Q: What does HSE06@PBE give for orthorhombic ordered Rb0.5Li0.5TaO3 (space group Pmm2, no. 25) (+2% uniaxial strain along [100])?
A: The calculated bandgap energy is 3.92 eV.

Measurements on MgZnO2 (alloy, P63mc) find a band gap of 4.5 eV (film).
Q: What does GW (G₀W₀@PBE) give for MgZnO2 (space group Pmn21)?
A: The calculated bandgap energy is 3.33 eV.

Task: estimate the PBE result for rhombohedral Hf2ZrN2 (space group R-3m, no. 166) (+1.2% biaxial strain in the (10-10) plane).
Answer: calculated bandgap energy 0.00 eV

Q: What does HSE06 give for monoclinic ordered In0.25Ga0.25Al0.5As0.75Sb0.25 (space group P21, no. 4) (at 3 GPa)?
A: The calculated bandgap energy is 1.57 eV.

In the lab, unstrained SiC (F-43m) shows a band gap of 2.3 eV.
Q: What does GW (G₀W₀@PBE) give for 3C-SiC (+1.2% shear strain between [001] and [110])?
A: The calculated bandgap energy is 2.18 eV.

Q: What does HSE06 give for tetragonal PbCaZr2O6 (space group P4/mmm, no. 123)?
A: The calculated bandgap energy is 4.11 eV.

Q: What does PBEsol give for orthorhombic GeSi2O6 (space group C222, no. 21) (+1% uniaxial strain along [010])?
A: The calculated bandgap energy is 4.58 eV.

Task: estimate the rev-vdW-DF2 result for monoclinic YIn2Al2N5 (space group Cm, no. 8).
Answer: calculated bandgap energy 1.15 eV

Measurements on unstrained K2Hg3Ge2S8 (C2) find a band gap of 2.7 eV.
Q: What does PBE0@PBE give for monoclinic K2Hg3Ge2S8 (space group C2, no. 5) (+2.25% shear strain between [001] and [010])?
A: The calculated bandgap energy is 3.14 eV.

Task: estimate the HSE06@PBE result for Li8SrCaB4O12 (space group P2/m) (+1.5% shear strain between [001] and [010]) (remark: doubtful: the step to a band edge, which was taken from another method's bands, may not hold here).
Answer: calculated bandgap energy 6.25 eV

Q: What does PBE give for monoclinic CoNiGeSi (space group P21/m, no. 11) (+2.25% uniaxial strain along [001])?
A: The calculated bandgap energy is 0.00 eV.

Task: estimate the r2SCAN+SOC result for a nanosheet of NbSnS4.
Answer: calculated bandgap energy 0.00 eV

Q: What does HSE06 give for Na3ScI6 (space group Fm-3m) (at 6 GPa)?
A: The calculated bandgap energy is 3.02 eV.

Q: What does r2SCAN give for tetragonal Ba2TiRuO6 (space group P4/mmm, no. 123) (-1% biaxial strain in the (001) plane)?
A: The calculated bandgap energy is 0.00 eV.

Task: estimate the PBEsol result for orthorhombic ordered Ge0.125Si0.875 (space group Amm2, no. 38).
Answer: calculated bandgap energy 0.38 eV

Task: estimate the PBE result for tetragonal CuIn2PS2 (space group I-4m2, no. 119) (at 6 GPa).
Answer: calculated bandgap energy 0.17 eV

Q: What does r2SCAN give for tetragonal Cr2Ga (space group I4/mmm, no. 139)?
A: The calculated bandgap energy is 0.00 eV.

Q: What does optB88-vdW give for hexagonal ordered W0.5Mo0.5O2 (space group P-6m2, no. 187) (-3% biaxial strain in the (0001) plane)?
A: The calculated bandgap energy is 1.13 eV.

Q: What does HSE06 give for a nanosheet of HgGeS2 (on the lattice of HgGeSe2)?
A: The calculated bandgap energy is 1.10 eV.

Experimentally, CdSnO3 (R-3) has a band gap of 3.07 eV (ilmenite).
Task: estimate the HSE06@PBE result for ilmenite-type CdSnO3.
Answer: calculated bandgap energy 2.68 eV

Q: What does PBE give for monoclinic Pb3Ti2SnO9 (space group Cm, no. 8) (-3% uniaxial strain along [001])?
A: The calculated bandgap energy is 2.25 eV.

Task: estimate the PBE+U result for rhombohedral FeF3 (space group R-3c, no. 167).
Answer: calculated bandgap energy 4.11 eV

Task: estimate the HSE06@PBE result for GaY2N3 (space group P3m1).
Answer: calculated bandgap energy 1.49 eV

Q: What does HSE06@PBE give for tetragonal HfSnO4 (space group P-4m2, no. 115)?
A: The calculated bandgap energy is 3.16 eV.

Task: estimate the PBE0@PBE result for monoclinic ordered ZnIn0.5Ga0.5AlO4 (space group Pm, no. 6) (remark: doubtful: the step to a band edge, which was taken from another method's bands, may not hold here).
Answer: calculated bandgap energy 4.35 eV

Task: estimate the r2SCAN result for trigonal ordered Mg0.5Zn0.5Te (space group P3m1, no. 156).
Answer: calculated bandgap energy 1.83 eV

Task: estimate the PBE+SOC result for LiAgGa2Si2 (space group P-3m1) (at 6 GPa).
Answer: calculated bandgap energy 0.00 eV

Q: What does HSEsol give for trigonal Cs4BiTaF12 (space group P-3m1, no. 164)?
A: The calculated bandgap energy is 4.38 eV.

Task: estimate the HSE06 result for TiSnS3Se (space group P3m1) (+0.8% biaxial strain in the (0001) plane) (remark: doubtful: the step to a band edge, which was taken from another method's bands, may not hold here).
Answer: calculated bandgap energy 0.64 eV

Task: estimate the PBE0 result for tetragonal ordered SnSr0.5Ca0.5Ti2O6 (space group I4/mmm, no. 139).
Answer: calculated bandgap energy 3.08 eV

Q: What does HSE06 give for Hf3S4Se2 (space group P-3m1) (+2% biaxial strain in the (0001) plane)?
A: The calculated bandgap energy is 1.14 eV.

Q: What does HSE06@PBE give for orthorhombic ordered RbCl0.6Br0.4 (space group Immm, no. 71) (-0.5% biaxial strain in the (001) plane)?
A: The calculated bandgap energy is 5.70 eV.